Calculations on metacinnabar (mercury sulfide) with SevenNet-0 (machine-learned potential) yield a bulk modulus B of 45 GPa. In experiments on HgS (cinnabar, P3121), the bulk modulus is 19.4 GPa (diamond-anvil powder XRD).
With WC, we obtain for rock-salt calcium sulfide (+1.5% biaxial strain in the (001) plane, other dimensions held) a hole eff. mass (directional harmonic avg.) of 0.497 m₀.
With r2SCAN meta-GGA, we obtain for monoclinic Al₆Cu₃Pt (No. 6) (remark: doubtful: it includes the strain energy of another functional's geometry) an E_form of -0.4 eV/atom.
Calculations on cubic magnesium oxide (No. 225) with MACE-MPA-0 (machine-learned potential) yield an average volume per atom of 10 Å^3/atom. When it is measured, the volume is 9.34 Å³/atom (diffraction).